{"formula": "Hf2SnS5Te", "sg": "P3m1", "case": "neutral Te interstitial, 36-atom cell", "xc": "r2SCAN+D3(BJ)", "remark": "doubtful", "average DOS within approximately ±0.4 eV of the Fermi level [states/eV per atom]": 0.095}
{"formula": "Ir2BaO6", "sg": "P-31m, no. 162", "case": "neutral vacant oxygen site, 27-site supercell, all Δμ = 0 relative to the elemental phases", "xc": "HSE06", "remark": "doubtful: it includes the strain energy of another functional's geometry", "formation energy E_f [eV]": 2.64}
{"formula": "Ca2SiS4 (010) surface", "sg": "Fddd, no. 70", "case": "11.9-Å-thick slab", "xc": "GW (G0W0@PBEsol)", "calculated E_gap [eV]": 4.81}
{"formula": "Ba2AuO2I", "sg": "R-3m", "case": "(11-20) surface, 6.5 Å film", "xc": "revTPSS", "remark": "doubtful: it includes the strain energy of another functional's geometry", "γ_surf [J m⁻²]": 0.41}
{"formula": "CoMnGe", "sg": "P63/mmc, no. 194", "xc": "PBEsol+SOC", "average DOS within approximately ±0.2 eV of the Fermi level [states/eV per atom]": 0.792, "maximum atom-resolved spin moment [μB]": 2.487, "maximum absolute local orbital moment [μB]": 0.021, "observed": "ordered moment 2.4 μB (hexagonal Ni2In-type, for Mn, NMR)"}
{"formula": "Ag2ClF2", "sg": "Fddd", "xc": "SevenNet-l3i5 (machine-learned potential)", "ΔE_f [eV per atom]": -0.88}
{"formula": "NiMg2Si (11-20) surface", "sg": "P63/mmc, no. 194", "case": "8.2-Å-thick slab", "xc": "HISS", "average DOS within approximately ±0.2 eV of the Fermi level [states/eV per atom]": 0.202}
{"formula": "HfTe (11-20) surface", "sg": "P-6m2, no. 187", "case": "9.2-Å-thick slab", "xc": "HSE06", "average DOS within approximately ±0.2 eV of the Fermi level [states/eV per atom]": 0.385}
{"formula": "SnNiMg14", "sg": "P-6m2, no. 187", "xc": "LDA", "average DOS within approximately ±0.4 eV of the Fermi level [states/eV per atom]": 0.380}
{"formula": "In2Si2O7", "sg": "Fd-3m", "case": "Pb substituting for In, 1 in 8", "xc": "DD-RSH-CAM", "remark": "doubtful: a missing or small moment may come from starting with too little spin, or none", "calculated maximum gap around the Fermi energy [eV]": 2.126, "calculated energy separation between the highest filled and lowest empty states [eV]": 0.000, "total spin moment per cell [μB]": 0.000, "maximum atom-resolved spin moment [μB]": 0.000}
{"formula": "ZnAg2ScF7", "sg": "Imm2, no. 44", "case": "indium dopant on a zinc site, site fraction 1/4", "xc": "r2SCAN", "remark": "doubtful: a missing or small moment may come from starting with too little spin, or none", "substitution energy E_sub [eV]": 0.42}
{"formula": "Ba4As", "sg": "Pm-3m, no. 221", "xc": "HSE06", "B_0 [GPa]": 17}
{"formula": "Ga3NiRh2", "sg": "P4/mmm, no. 123", "case": "neutral rhodium-on-nickel antisite defect, 24-site supercell", "xc": "PBEsol", "average DOS within approximately ±0.4 eV of the Fermi level [states/eV per atom]": 0.448}
{"formula": "NiIr2 (001) surface", "sg": "Pnma, no. 62", "case": "3.9-Å-thick slab", "xc": "PBEsol", "magnetic moment per atom [μB per atom]": 0.42}
{"formula": "ZrGe5N8", "sg": "I-4", "case": "neutral N vacancy (next to 3 Ge), 28-atom cell", "xc": "r2SCAN+D3(BJ)", "total spin moment per cell [μB]": 1, "maximum atom-resolved spin moment [μB]": 0.126}
{"formula": "ZrTi3N4", "sg": "Pmmm", "xc": "mBEEF", "calculated E_gap [eV]": 0.00}
{"formula": "Al2In2NP3 (11-20) surface", "sg": "P3m1, no. 156", "case": "5.8-Å-thick slab", "xc": "r2SCAN+D4", "E_vac − E_VBM [eV]": 5.57}
{"formula": "La3B2N4", "sg": "Immm", "case": "(100) surface, 5.4 Å film", "xc": "r2SCAN", "remark": "doubtful: the cells may differ in a second way, such as a distortion that only some of them made, so their differences needn't come from the stated change", "γ_surf [J m⁻²]": 1.38}
{"formula": "Ti2Ni-type RhHf2", "xc": "HSE06", "average DOS within approximately ±0.4 eV of the Fermi level [states/eV per atom]": 0.650}
{"formula": "PtNiLa2O6 (010) surface", "sg": "P21/c, no. 14", "case": "5.7-Å-thick slab", "xc": "r2SCAN", "magnetic moment per atom [μB per atom]": 0.20}
{"formula": "GaS (010) surface", "sg": "Pnnm, no. 58", "case": "9.3-Å-thick slab", "xc": "LDA", "workfunction [eV]": 4.94, "observed": "GaS (P63/mmc): work function 5.8 eV (ultraviolet photoemission in ultrahigh vacuum)"}
{"formula": "Zr6Hf3N", "sg": "Cmc21, no. 36", "xc": "r2SCAN", "ΔE_f [eV per atom]": -0.42}
{"formula": "α-V2Cu3O8", "case": "aluminum dopant on a copper site (4-fold site), site fraction 1/6", "xc": "r2SCAN+rVV10", "total spin moment per cell [μB]": 4, "maximum atom-resolved spin moment [μB]": 0.641}
{"formula": "MnCl4", "sg": "P2/c, no. 13", "case": "neutral vacant chlorine site (1-fold site), 30-site supercell", "xc": "r2SCAN+rVV10", "mean outward NN displacement Δr around the defect [angstrom]": 0.255, "maximum host-atom displacement Δr_max [angstrom]": 0.299}